First-principles data

Compound	Space group	System	observed	Functional	Remark	Result
C₄H₈N₃O₄As	No. 1	under an applied pressure of 0.5 GPa	-	rVV10	doubtful	hole effective mass (harmonic mean over directions) 4.672 m0
C2H4N2Te2	P21/c	-	-	r2SCAN+D3(BJ)	doubtful	hole effective mass (harmonic mean over directions) 1.043 m0
Ga5P2AsSb2	I-4m2	-1% biaxial strain in the (001) plane	-	DFT-PBEsol	doubtful: the gap is so narrow that the bands may be inverted	hole effective mass (harmonic mean over directions) 0.075 m0
Rb2LiCrI6	P-3m1	-	-	DFT-PBEsol	-	hole effective mass (harmonic mean over directions) 0.844 m0; C11 24.36 GPa; C12 8.18 GPa; C13 2.09 GPa; C33 18.71 GPa; C44 -0.06 GPa
Sc₂CuAgO₄	No. 12	-	-	DFT-r2SCAN	-	hole effective mass (harmonic mean over directions) 1.365 m0
CsNa₂PO₄	No. 121	-	-	DFT-HSE06	doubtful	hole effective mass (harmonic mean over directions) 1.977 m0
Sn2H2Cl4	P21/c	at 1 GPa	-	rVV10	-	hole effective mass (harmonic mean over directions) 1.474 m0
ZrS₃	No. 63	-	ZrS3 (P21/m): hole mass = 0.87 m_e (along b, nano-ARPES)	GFN1-xTB (tight binding)	doubtful: it relaxed to a cell whose proportions differ from the given one's by over 8%	hole effective mass (harmonic mean over directions) 1.709 m0
C₅H₅I₃GaN	No. 14	-	-	DFT (LDA)	-	hole effective mass (harmonic mean over directions) 2.731 m0
C₁₄H₈N₂	No. 4	under an applied pressure of 1.5 GPa	-	r2SCAN+D3(BJ)	doubtful: two programs disagree under rVV10	hole effective mass (harmonic mean over directions) 2.138 m0
PbHfS3	R3c	-1.6% biaxial strain in the (0001) plane	-	DFT-r2SCAN	-	hole effective mass (harmonic mean over directions) 0.647 m0; E_strain 5.753 meV atom⁻¹; avg. in-plane stress (+ = tension) -2.379 GPa
Li₄HF₃	No. 221	+1.5% axial strain in the [111] direction	-	DFT-PBEsol	-	hole effective mass (harmonic mean over directions) 1.956 m0; E_strain 0.734 meV atom⁻¹; uniaxial stress (+ tensile, − compressive) 1.972 GPa
Li₃VO₄	No. 13	uniaxial [010] strain of -3%, laterally clamped	-	DFT-r2SCAN	-	hole effective mass (harmonic mean over directions) 1.469 m0; E_strain 5.707 meV atom⁻¹; uniaxial stress (+ tensile, − compressive) -6.854 GPa
CsCN	Pmmn	-	-	DFT (LDA)	-	hole effective mass (harmonic mean over directions) 1.715 m0
Ca₃MgMo₄O₁₆	No. 5	-	-	DFT-r2SCAN	doubtful	hole effective mass (harmonic mean over directions) 3.662 m0
HfZrO4	Pm	-	-	DFT-HSE06	doubtful	hole effective mass (harmonic mean over directions) 2.698 m0